When YScO3 (perovskite, Pnma) is measured, the density is 4.931 g/cm³ (from unit-cell volume). Within PBE, YScO₃ (yttrium scandate) in P6₃/mmc, hexagonal is found to have a mass per unit volume of 4.399 g cm⁻³, an average nearest-neighbor distance ⟨dNN⟩ of 2.116 Å, a lattice parameter a of 3.579 Å, a c lattice constant of 12.38 Å and a mean Sc-site bond distance (CN = 5) of 2.069 Å.
VTiSi in F-43m was studied in MACE-MPA-0 (machine-learned potential), where its atomic volume equals 17 Å³/atom.
BaNi₂Ge₂ in I4/mmm, tetragonal was studied in PBE, where its heat of formation equals -0.5 eV per atom.
Sr₂ZrGeO₆ in Fm3̄m, cubic was studied in PBEsol, where its heat of formation equals -2.9 eV per atom.
Within PW91, PdHfO3 in R-3 is found to have a calculated band gap of 0.0 eV.
Within PBEsol, ordered Cd₀.₅Hg₀.₅S₀.₅Se₀.₅ in P3m1, trigonal (-3% (0001) biaxial strain) is found to have an εzz (z normal to the (0001) plane) of 2.791 %.
GeO in P4/nmm was studied in r2SCAN+rVV10, where its calculated lowest direct bandgap equals 2.208 eV.
ordered Hf₀.₅Zr₀.₅O₂ in P4̄m2, tetragonal ([110] axis strained uniaxially by +0.8%) was studied in r2SCAN (remark: doubtful), where its mh* (harmonic average over directions) equals 1.533 m_0.
In experiments on HfO2 (Fm-3m), the static permittivity is 22 (single crystal, 298 K, stabilized with 15% yttria). Within PBE, cubic hafnium dioxide in Fm3̄m, cubic is found to have a low-frequency dielectric constant of 39.
Within PBE, Ag₃PO₄ (silver(I) phosphate) in C2/c, monoclinic is found to have a shortest bond length from P to its first coordination sphere of 1.565 Å and a maximum distance from P to its first-shell neighbors of 1.568 Å.
tetragonal lead titanium oxide in P4mm, tetragonal was studied in PBEsol, where its calculated band gap equals 1.6 eV.
As measured, unstrained C (P63/mmc) has a volume of 5.66 Å³/atom (diffraction). Within non-SCC DFTB (tight binding), lonsdaleite (carbon) in P6₃/mmc, hexagonal (-1.5% (101̄0) biaxial strain) is found to have an atomic volume of 6 Å³/atom.
In experiments on LiF (Fm-3m), the volume is 8.17 Å³/atom (diffraction). Within SevenNet-0 (machine-learned potential), CsCl-type lithium fluoride is found to have an atomic volume of 8 Å³/atom.
Within PBE+D3(BJ), ZrSSe in P2/m, monoclinic is found to have a bulk modulus of 38 GPa.
A nanosheet of ordered Mg₀.₅Hg₀.₅Cl₂ was studied in PBE, where its EA equals 5.0 eV.
Pt2Si in I4/mmm was studied in rSCAN, where its density of electronic states g(E) within roughly 0.2 eV on either side of the Fermi level equals 0.239 states/eV per atom and its avg. Fermi velocity vF equals 11.08 10⁵ m/s.
Within PBEsol, Zr4Cr3N7 in C2/m (-1% uniaxial strain along [100]) is found to have a maximum distance from Zr to its first-shell neighbors of 2.293 Å and a mean ε_trans of 0.236 %.
ScRh3C in Pm-3m was studied in PBEsol (remark: doubtful), where its heat of formation equals -0.5 eV per atom.
Within LDA, CdSnO₂ in P4mm, tetragonal is found to have a heat of formation of -1.2 eV per atom.
As measured, Si (Fd-3m) has a volume of 20.02 Å³/atom (298 K, diffraction). Within spline MEAM (force field), Si (silicon) is found to have an atomic volume of 20 Å³/atom.
Sr₃Hf₃Al₁₆ in C2/m, monoclinic was studied in PBE, where its heat of formation equals -0.2 eV per atom.
As measured, ZnAl2O4 (Fd-3m) has a formation enthalpy of -2067 kJ/mol (cubic). Within PBEsol, zinc aluminate spinel in Fd3̄m, cubic (remark: doubtful: it includes the strain energy of another functional's geometry) is found to have a heat of formation of -2.7 eV per atom.
La2FeAlO6 in P4/mmm was studied in PET-OMat-S (machine-learned potential) (remark: without LO-TO splitting), where its highest-frequency Γ mode without LO–TO splitting equals 679 1/cm.
Within MACE-MPA-0 (machine-learned potential), a nanosheet of Al₅InTe₃Se₃ (+1% in-plane biaxial strain) is found to have a strain energy of 1.479 meV atom⁻¹ and a mean normal membrane stress (tension positive) of 0.665 N/m.